Computed values

crystal; space group; system; functional; result; expt.
Rb2ZrSnTe4; Ama2; -; r2SCAN+rVV10; volume 37 Å³/atom; -
IrTlO4; P2/m; -; vdW-DF3-opt2; volume 13 Å³/atom; -
GaLa3Br3; Pm-3m; -; r2SCAN+rVV10; volume 33 Å³/atom; volume = 32.03 Å³/atom (diffraction)
AlLuTeO6; P312; -; the Bethe-Salpeter equation (on r2SCAN's bands); "lowest singlet exciton binding energy from the Bethe–Salpeter equation 0.952 eV; first bright exciton energy above S_1 168 meV; total oscillator strength density of the lowest-lying bright exciton 0.73 per nm³; ΔE_ST 292.2 meV"; -
Ac2H; R3m; -; r2SCAN+rVV10; magnetization M 0.2 Bohr magnetons per atom; -
SrTiP2O8; C2/c; -; HSE06; computed minimum direct energy gap 4.56 eV; -
K3Li2Bi4; I4/mmm; -; r2SCAN+rVV10; "mass per unit volume 6.13 g/cc; formation energy with respect to competing phases 32 meV/atom; atomization energy per atom 2.27 eV per atom; total density of states (TDOS) at E_F 0.29 per eV per atom"; -
silicon phosphide (SiP); Fm-3m; -; r²SCAN; "mass per unit volume 3.22 g/cc; atomization energy per atom 3.93 eV per atom; total density of states (TDOS) at E_F 0.274 per eV per atom"; SiP (Cmc21): density = 2.4 g/cm³ (powder)
Na2SrZnSb2; Pmc21; -; r2SCAN, of the electrons alone, at long wavelengths; "linear birefringence 0.318; n 3.241"; -
RuZr6Sb2; P-6; -; r²SCAN; ΔH_f -0.6 eV per atom; -
LaSrON; P4/mmm; -; HSE06; volume 18 Å³/atom; -
AlOs2Si; Fm-3m; -; r²SCAN; volume 13 Å³/atom; -
Li3GeSb3Te7; R3; -; r2SCAN+rVV10; electron effective mass m* 0.18 m_0; -
CdYbNa2Sb2; Pmc21; temperature: 300; Boltzmann equation in PET-OMat, on a structure that the potential relaxed and DFT didn't; "average phonon thermal conductivity at 300 K from Boltzmann transport with an ML potential 0.52 W/m·K; MLIP-BTE lattice thermal conductivity κ_L in the best-conducting direction at 300 K 0.65 W/m·K; Boltzmann-transport lattice thermal conductivity κ_l along the poorest-conducting direction at 300 K from a machine-learned force field 0.38 W/m·K; MLIP-based Boltzmann-transport lattice thermal conductivity anisotropy (highest/lowest direction) at 300 K 1.70; isotopically pure mean κ_L at 300 K (MLIP, BTE) 0.52 W/m·K; MLIP-BTE average phonon linewidth normalized by frequency at 300 K 6.1 %"; -
copper monoselenide (CuSe); F-43m; -; r2SCAN+rVV10; volume 20 Å³/atom; CuSe (P63/mmc): volume = 19.31 Å³/atom (diffraction)
W2LiNa3O8; P1; -; r²SCAN; magnetization M 0.0 Bohr magnetons per atom; -
Tl9Te7; I4/m; -; r2SCAN+rVV10; magnetization M 0.0 Bohr magnetons per atom; -
RuLa2I; R-3m; -; r2SCAN+rVV10, from the Fermi surface; average plasma frequency 3.08 eV; -
Nb2LiNaO6; R3; -; r2SCAN+rVV10; computed VBM–CBM gap 3.7 eV; -
LaPdSiH; P4/nmm; -; r²SCAN; computed VBM–CBM gap 0.0 eV; -
Ca2AsCl; R-3m; -; r2SCAN+rVV10; computed minimum direct energy gap 1.84 eV; -
KGe3NbO9; P-6c2; -; r²SCAN; magnetization M 0.0 Bohr magnetons per atom; -
Ta2BCl2; P-3m1; -; r2SCAN+rVV10; computed VBM–CBM gap 0.0 eV; -
MgPbAgF5; C2/c; -; r2SCAN, of the electrons alone, at long wavelengths; "n 1.757; linear birefringence 0.051"; -